Calculated properties

According to hybrid DFT (HSE06), Nb2TiSiC4 (space group P3m1) has a volume of 13 Å³ per atom. Measurements on Ir (Fm-3m) find a volume of 14.15 Å³/atom (diffraction). At the DFT (r2SCAN) level, fcc Ir (space group Fm-3m) shows a volume of 14 Å³ per atom. At the SevenNet-0 (machine-learned potential) level, PbCdSSe (space group C2/m) shows a volume of 25 Å³ per atom. According to DFT (r2SCAN), ordered Sn0.125Si0.875 (space group Pmm2) has a volume of 22 Å³ per atom. At the DFT (PBEsol) level, delafossite PdCoO2 (space group R-3m) shows a volume of 10 Å³ per atom. At the DFT-LDA level, FeCoNi2 (space group P4/mmm) (under biaxial strain of +2% in the (001) plane) shows a volume of 10 Å³ per atom. Experiment gives ZnS (8-layer polytype, P63mc) a volume of 19.71 Å³/atom (diffraction). At the DFT (r2SCAN) level, ZnS (space group I4/m) shows a volume of 23 Å³ per atom. In experiments on unstrained VIr3 (Pm-3m), the volume is 13.83 Å³/atom (diffraction). At the DFT (r2SCAN) level, Cu3Au-type VIr3 ([001] axis strained uniaxially by +3%) shows a volume of 14 Å³ per atom. At the DFT (PBEsol) level, ordered In0.4Ga0.6P (space group I-4m2) shows a volume of 22 Å³ per atom. According to DFT (r2SCAN), SrAgGa (space group Imm2) has a volume of 24 Å³ per atom. According to PET-OMAD-S (machine-learned potential), Sc5YN6 (space group P-3m1) has a volume of 12 Å³ per atom. According to rVV10, Sn2S2SeTe (space group P3m1) has a volume of 27 Å³ per atom. According to PET-OMAD-S (machine-learned potential), LiIrS2 (space group P63/mmc) has a volume of 16 Å³ per atom. In the lab, Cu2ZnGeSe4 (I-42m) shows a volume of 21.73 Å³/atom (diffraction). According to DFT (r2SCAN), stannite copper zinc germanium selenide (space group I-42m) has a volume of 22 Å³ per atom. According to DFT (r2SCAN), MoRu2Ni2 (space group I4mm) has a volume of 13 Å³ per atom. At the PET-OMat-S (machine-learned potential) level, Ga5P3Sb2 (space group R3m) (+2% biaxial strain in the (11-20) plane) shows a volume of 25 Å³ per atom. In experiments on TaTe4 (P4cc), the volume is 28.89 Å³/atom (diffraction). According to HISS+SOC, tantalum tetratelluride (space group P4/mcc) has a volume of 29 Å³ per atom. In experiments on unstrained MgO (Fm-3m), the volume is 9.34 Å³/atom (diffraction). At the DFT (PBEsol) level, magnesium oxide ([111] axis strained uniaxially by +0.75%) shows a volume of 9 Å³ per atom. In experiments on NbCo2 (Fd-3m), the volume is 12.95 Å³/atom (diffraction). At the MACE-MPA-0 (machine-learned potential) level, C15 NbCo2 (space group Fd-3m) shows a volume of 13 Å³ per atom. At the vdW-DF-cx level, Zn3SSe2 (space group P31m) shows a volume of 22 Å³ per atom. According to hybrid DFT (HSE06), Ba4Pb2BiAsSb2 (space group Pm) has a volume of 41 Å³ per atom. According to DFT-LDA, CaLaPtCu (space group P3m1) has a volume of 24 Å³ per atom. According to hybrid DFT (HSE06), Zn3SSeTe (space group Cm) has a volume of 24 Å³ per atom. According to DFT (PBEsol), Sc2MnAuC (space group P4/mmm) (at 6 GPa) (remark: not the ground state) has a volume of 14 Å³ per atom. According to BEEF-vdW, Ni2Cu3Al2 (space group C2/m) has a volume of 12 Å³ per atom. According to MACE-MPA-0 (machine-learned potential), Ba2Ga2AlSi (space group P-4m2) has a volume of 28 Å³ per atom. At the DFT (r2SCAN) level, ZnAl4As4S (space group R3m) (under biaxial strain of +2.4% in the (0001) plane) shows a volume of 23 Å³ per atom. At the MACE-MPA-0 (machine-learned potential) level, YNiGa (space group P-6m2) shows a volume of 19 Å³ per atom. At the hybrid DFT (HSE06) level, Co2PtNi (space group I4/mmm) (under biaxial strain of -3% in the (100) plane) shows a volume of 13 Å³ per atom. At the HSE12s level, Au2AgIn (space group P4/mmm) shows a volume of 19 Å³ per atom. According to DFT-LDA, ordered GaSe0.75S1.25 (space group P1) has a volume of 21 Å³ per atom. At the hybrid DFT (HSE06) level, Sc4Ag4AlIn3 (space group Imm2) shows a volume of 21 Å³ per atom.